{"compound": "PdCu7In4 intermetallic", "space_group": "P-3m1", "system": "-0.5% strain applied along the [11-20] axis", "method": "DFT-r2SCAN", "calculated energy band gap [eV]": 0.00}
{"compound": "Cu3SSe2", "space_group": "P3m1", "method": "HSEsol", "calculated energy band gap [eV]": 0.00}
{"compound": "Mg2CdO3", "space_group": "C2/m", "method": "HSE06@PBE", "calculated energy band gap [eV]": 3.52}
{"compound": "NbSiC2", "space_group": "P6_3mc", "system": "fixed TiSiC2 cell", "method": "DFT-r2SCAN", "calculated energy band gap [eV]": 0.00}
{"compound": "ZrGa2-type TiAl2", "method": "DFT-PBE", "calculated energy band gap [eV]": 0.00}
{"compound": "Cu2NBr", "space_group": "P3m1", "system": "fixed Ni2NBr cell", "method": "DFT-PBE", "calculated energy band gap [eV]": 0.00}
{"compound": "HfNbN2 (hafnium niobium nitride)", "space_group": "P-6m2", "system": "under an applied pressure of 5 GPa", "method": "DFT-r2SCAN", "calculated energy band gap [eV]": 0.00}
{"compound": "W2Se3S", "space_group": "Cm", "system": "-1.5% biaxial strain in the (100) plane", "method": "GFN1-xTB (tight binding)", "calculated energy band gap [eV]": 1.41}
{"compound": "GeSi2O6", "space_group": "C2", "method": "HSE06@PBE", "calculated energy band gap [eV]": 6.47}
{"compound": "Al4P2AsSb", "space_group": "Pmm2", "method": "DFT-PBEsol", "calculated energy band gap [eV]": 0.43}
{"compound": "Cs4ClBr3", "space_group": "Cmmm", "system": "-1.5% (001) biaxial strain, out-of-plane dimension fixed", "method": "RPBE+D3", "calculated energy band gap [eV]": 4.76}
{"compound": "cubic Ag2O", "space_group": "Pn-3m", "system": "+1.6% uniaxial strain along [110]", "expt.": "unstrained Ag2O (Pn-3m): band gap = 1.4 eV", "method": "DFT-r2SCAN", "calculated energy band gap [eV]": 0.18}
{"compound": "Hf5SiN8", "space_group": "R-3m", "system": "at 10 GPa", "method": "HSE06@PBE", "calculated energy band gap [eV]": 2.15}
{"compound": "La2NiSnO6 (lanthanum nickel tin oxide)", "space_group": "P2_1/c", "system": "spin-unpolarized", "method": "vdW-DF-C09", "calculated energy band gap [eV]": 0.00}
{"compound": "Ga3AlB2N6", "space_group": "Cm", "system": "under an applied pressure of 4 GPa", "method": "DFT-PBE", "calculated energy band gap [eV]": 3.01}
{"compound": "CsAgFCl", "space_group": "P4/mmm", "method": "GW (G0W0 from PBEsol)", "calculated energy band gap [eV]": 2.95}
{"compound": "ZnGeN2 (zinc germanium dinitride)", "space_group": "R3m", "system": "under an applied pressure of 15 GPa", "expt.": "ZnGeN2 (orthorhombic, Pna21) at ambient pressure: band gap = 3.3 eV", "method": "DFT-PBE", "calculated energy band gap [eV]": 0.00}
{"compound": "defect chalcopyrite cadmium indium selenide", "space_group": "I-4", "system": "(100) biaxial strain, ε = +2.4%", "expt.": "unstrained CdIn2Se4 (β, I-4): band gap = 1.3 eV (indirect, absorption edge)", "method": "DFT-PBE", "calculated energy band gap [eV]": 0.87}
{"compound": "Cd4GeS6 (cadmium thiogermanate)", "space_group": "Cc", "system": "fixed Cd4SiS6 cell", "expt.": "unstrained Cd4GeS6 (Cc): band gap = 2.49 eV (single crystal, direct, photocurrent quantum yield spectra)", "method": "DFT-HSE06", "calculated energy band gap [eV]": 2.52}
{"compound": "Cd2Hg2Se3Te", "space_group": "Pm", "system": "shear strain of +2.25% between the [100] and [001] directions", "method": "DFT-r2SCAN", "remark": "doubtful: so small a gap may close between the k-points", "calculated energy band gap [eV]": 0.07}
{"compound": "NaC", "space_group": "I41/acd", "system": "+2.25% biaxial strain in the (001) plane, other dimensions held", "method": "HSE06@PBE", "calculated energy band gap [eV]": 4.66}
{"compound": "cubic strontium titanium oxide", "system": "+1.5% strain along the [111] axis, no transverse cell relaxation", "expt.": "unstrained SrTiO3 (perovskite, Pm-3m): band gap = 3.25 eV (indirect)", "method": "DFT-PBEsol", "calculated energy band gap [eV]": 1.73}
{"compound": "InTe", "space_group": "R3m", "expt.": "InTe (I4/mcm): band gap = 0.22 eV (polycrystal, optical absorption)", "method": "HSE06@PBE", "calculated energy band gap [eV]": 0.67}
{"compound": "B2 ScRu", "space_group": "Pm-3m", "system": "+3% (111) biaxial strain, out-of-plane dimension fixed", "method": "DFT-PBE", "calculated energy band gap [eV]": 0.00}